DFT results

## tetragonal MnCo₂Mg₃ (P4/mmm)
PBEsol+SOC results
DOS near E_F (about ±0.2 eV): 1.168 states/eV per atom
largest atomic spin magnetic moment: 3.620 μ_B
maximum magnitude of the site-projected orbital moment: 0.105 μ_B

## epsilon1-copper germanide (Pmmn)
GGA-PBEsol results
formation energy: -0.04 eV per atom

## tetragonal Ge₂Sn₃ZnO₆ (P4mm), at 1 GPa
r²SCAN results
electron band mass: 0.37 m_e

## Mo4GaGeC2 (P-6m2), -3% uniaxial strain along [0001]
r²SCAN results
cell length a: 3.148 Å
lattice parameter c: 12.35 Å
mass per unit volume: 8.622 g/cm^3
average nearest-neighbor distance ⟨d_NN⟩: 2.265 Å
shortest Ge–neighbor distance in the first coordination shell: 2.655 Å
longest Ge bond length in the first coordination shell: 2.655 Å

## C8H6N2O2Te4 (P-1), -1% biaxial strain in the (010) plane
rVV10 results
cell volume per atom: 14.4 Å³/atom

## tetragonal ordered In₀.₅Al₀.₅BN₂ (I-42m)
r²SCAN results
electron band mass: 0.34 m_e

## monoclinic Sc₄GeSe₃ (P2/c)
r²SCAN results
cell volume per atom: 20.7 Å³/atom

## tetragonal Ca₃AsClBr₂ (P4/mmm)
HSE results
cell volume per atom: 29.2 Å³/atom

## orthorhombic ordered Si₂.₅Ge₀.₅C₂ (Imm2)
GGA-PBEsol results
cell volume per atom: 11.8 Å³/atom

## hexagonal HfTa₆P₄ (P-6m2)
HSE results
DOS near E_F (about ±0.4 eV): 0.509 states/eV per atom

## orthorhombic Ga₂InB₂As₅ (Imm2)
r²SCAN results
formation energy: -0.13 eV per atom

## cubic barium disilicide
LAK results
calculated smallest valence-to-conduction band gap at the same k-point: 0.370 eV
experiment: BaSi2 (Pnma): smallest direct gap = 1.39 eV (film, 500 nm, 295 K, direct absorption edge from photocurrent spectrum)

## IrCoAl2 (P4/mmm), +2% biaxial strain in the (001) plane
HSE results
calculated band gap: 0.00 eV

## orthorhombic IrGa₂O₆ (Pnnm)
LDA results
remark: doubtful: it includes the strain energy of another functional's geometry
formation energy: -1.68 eV per atom

## monoclinic HfPtO₄ (C2/m)
r²SCAN+rVV10 results
calculated smallest valence-to-conduction band gap at the same k-point: 2.097 eV

## tetragonal PdCuSb₄ (P4/mmm)
HSE results
remark: doubtful: it includes the strain energy of another functional's geometry
formation energy: -0.10 eV per atom